At the HSE06 level, Sc2InN3 (space group Immm) (at a pressure of 10 GPa) shows a cell volume per atom of 11 Å³/atom.
At the HSEsol level, Ni3Cu2Ga (space group P2/m) shows a cell volume per atom of 11 Å³/atom.
At the PBEsol level, CrMo3Ru2 (space group R-3m) shows a cell volume per atom of 14 Å³/atom.
At the MACE-MPA-0 (machine-learned potential) level, SiPtO4 (space group P2/m) (remark: doubtful) shows a cell volume per atom of 10 Å³/atom.
At the r²SCAN level, TaMoC2 (space group R3m) shows a cell volume per atom of 11 Å³/atom.
According to vdW-DF3-opt1, MoGeSi (space group P-62m) has a cell volume per atom of 15 Å³/atom.
At the HSE06 level, HfRu2Ti (space group P4/mmm) shows a cell volume per atom of 16 Å³/atom.
According to PBEsol, InGa2AlSb4 (space group I-4) has a cell volume per atom of 30 Å³/atom.
At the r²SCAN level, ZrNiCuAl (space group P-3m1) shows a cell volume per atom of 15 Å³/atom.
At the PBEsol level, RhCu (space group R-3m) shows a cell volume per atom of 13 Å³/atom.
At the PBEsol level, SrCu2Al (space group P6_3/mmc) shows a cell volume per atom of 21 Å³/atom.
According to HSE06, Ti2CuAl3 (space group R-3m) (+0.75% (11-20) biaxial strain) has a cell volume per atom of 15 Å³/atom.
According to LDA, WC-type niobium nitride (space group P-6m2) has a cell volume per atom of 11 Å³/atom. When it is measured, the volume is 10.44 Å³/atom (diffraction).
According to PBEsol, Cd2HgIn3Sb3S3 (space group Cm) has a cell volume per atom of 30 Å³/atom.
At the MS-PBEl level, W2C (space group I4/mcm) shows a cell volume per atom of 12 Å³/atom.
At the PBEsol level, TiV2MoS6 (space group R3) shows a cell volume per atom of 16 Å³/atom.